{"compound": "YCI", "space_group": "C2/m", "experiment": "volume 24.03 Å³/atom (diffraction)", "method": "r2SCAN+D4", "V/N [Å³/atom]": 25}
{"compound": "rhombohedral ThMn3CoP12", "space_group": "#148", "method": "r2SCAN", "V/N [Å³/atom]": 14}
{"compound": "monoclinic (SF3)(BF4)", "space_group": "#11", "experiment": "(SF3)(BF4) (Pnma): volume 13.77 Å³/atom (diffraction)", "method": "r2SCAN+rVV10", "V/N [Å³/atom]": 14}
{"compound": "hexagonal Re6OsPt", "space_group": "#187", "method": "PBEsol", "V/N [Å³/atom]": 14}
{"compound": "SnGe3Se4", "space_group": "R3", "method": "B3LYP", "V/N [Å³/atom]": 30}
{"compound": "Sc6OsTe2", "space_group": "P-62m", "experiment": "volume 21.63 Å³/atom (diffraction)", "method": "r2SCAN+rVV10", "V/N [Å³/atom]": 22}
{"compound": "orthorhombic GaAl3N4", "space_group": "#31", "method": "r2SCAN", "V/N [Å³/atom]": 11}
{"compound": "trigonal Si19As6H6F4", "space_group": "#143", "method": "r2SCAN", "V/N [Å³/atom]": 20}
{"compound": "monoclinic Ba6Sn2NBr", "space_group": "#14", "method": "HSEsol", "V/N [Å³/atom]": 38}
{"compound": "tetragonal Hf2Ir4InSn", "space_group": "#123", "method": "r2SCAN", "V/N [Å³/atom]": 17}
{"compound": "orthorhombic MgGaAl4", "space_group": "#63", "method": "optB86b-vdW", "V/N [Å³/atom]": 18}
{"compound": "tetragonal BeIn6As4Se4", "space_group": "#111", "method": "r2SCAN+rVV10", "V/N [Å³/atom]": 27}